- Cs3NaSe [Pm-3m, No. 221]: mBJ effective mass of electrons 0.36 mₑ
- Se3TeVW [P3m1, No. 156]: r²SCAN+rVV10 theoretical band-gap energy 0.00 eV
- beta-W, -0.5% uniaxial deformation along [110]: LDA density of states within about 0.2 eV of the Fermi energy 0.318 states/eV per atom
- ordered RbTa0.5Nb0.5S3 [Imm2, No. 44]: PBEsol incompressibility 29 GPa
- Hf3S4Se2 [Cm, No. 8]: r²SCAN+D3(BJ) ρ 6.487 g cm⁻³, mean nearest-neighbour distance 2.564 Å, lattice constant a 19.05 Å, length of lattice vector b 3.673 Å, lattice constant c 6.010 Å, conventional unit-cell parameter β 90.11 degrees
- C2HgN2S2 [C2/m, No. 12], at 2 GPa: r²SCAN+D3(BJ) average volume per atom 17.7 Å³ per atom [experiment: C2HgN2S2 (C2/m) at ambient pressure: volume 20.12 Å³/atom (diffraction)]
- TiAg [P-3m1], 2 + 2 superlattice: EAM (force field) average volume per atom 17.7 Å³ per atom [experiment: TiAg (P4/mmm): volume 17.17 Å³/atom (diffraction)]
- ordered Cs0.5K0.5GeF3 [Pm, No. 6]: mBJ (remark: doubtful) effective mass of electrons 1.56 mₑ
- Mg3Rh4Ti [P4/mmm, No. 123]: AM05 density of states within about 0.2 eV of the Fermi energy 0.387 states/eV per atom
- GeAl2O4 [Ama2]: MACE-MPA-0 (machine-learned potential) incompressibility 64 GPa
- HK3Te [Pm-3m, No. 221]: WC (remark: doubtful: it includes the strain energy of another functional's geometry) E_f -0.70 eV atom⁻¹
- LiNaS2Zn [P3m1, No. 156]: HSE06 theoretical band-gap energy 3.04 eV [experiment: LiNaS2Zn (alloy, P-3m1): band gap 3.41 eV (UV-Vis transmission)]
- BaCaSb [P4/nmm, No. 129]: LDA (remark: doubtful: it includes the strain energy of another functional's geometry) E_f -0.90 eV atom⁻¹
- ordered Mo0.5W0.5SiC2 [P3m1, No. 156]: BLYP E_f 0.07 eV atom⁻¹
- ordered In0.5GaAl0.5NP [Pm, No. 6]: HSE06 average volume per atom 16.4 Å³ per atom
- L12 Fe3Pt [Pm-3m, No. 221], -3% isotropic strain within the (111) plane: LDA magnetic moment 0.00 μ_B/atom [experiment: unstrained Fe3Pt (Cu3Au type, Pm-3m): saturation moment per atom 2.24 μB (0 K, ordered state)]
- Ba3NiO4 [R-3c], +2.4% uniaxial strain along [11-20]: HSEsol theoretical band-gap energy 3.36 eV
- Al2CuTi3 [P4/mmm, No. 123]: HSE06 (remark: without LO-TO splitting) ω_max(Γ) 311 1/cm
- AlInO6SnSr [R3, No. 146], +2% isotropic strain within the (11-20) plane: PET-OMat-S (machine-learned potential) average volume per atom 15.3 Å³ per atom
- Au4LaPd2 [I4/mmm, No. 139], lattice parameters set to SrPd2Au4 values: r²SCAN+SOC density of states within about 0.2 eV of the Fermi energy 0.384 states/eV per atom
- ordered Mg0.2Zn0.8S0.8Se0.2 [R3m, No. 160], +3% isotropic strain within the (0001) plane: r²SCAN+D3(BJ) theoretical minimum direct band gap 2.137 eV
- MoPt2-type Ni2V: WC average volume per atom 11.0 Å³ per atom [experiment: volume 11.57 Å³/atom (diffraction)]
- GeO4Pt [Cmmm, No. 65]: PBEsol average volume per atom 10.1 Å³ per atom
- B4NP3 [P3m1, No. 156]: MACE-MPA-0 (machine-learned potential) (remark: without LO-TO splitting) ω_max(Γ) 780 1/cm
- GaIr2Mn [P4/mmm, No. 123]: r2SCAN E_f -0.46 eV atom⁻¹
- HIOTh [R-3m, No. 166]: RS-DDH theoretical band-gap energy 4.14 eV
- CdCsCuTe2 [Cmme, No. 67]: r2SCAN E_f -0.65 eV atom⁻¹
- Cu4AgIn [C2/m], on the lattice of Au4AgIn: LDA (VWN) density of states within about 0.2 eV of the Fermi energy 0.351 states/eV per atom
- O6Sc3V [R3, No. 146]: MACE-MPA-0 (machine-learned potential) average volume per atom 11.6 Å³ per atom
- LiRh2Ti [P4/mmm, No. 123]: HSE06 incompressibility 151 GPa
- Sc2Pt4ZnCd [Cmmm]: MACE-MPA-0 (machine-learned potential) E_f -0.92 eV atom⁻¹
- ordered Mg0.75Hg0.25Se [Cmmm, No. 65]: r2SCAN average volume per atom 21.5 Å³ per atom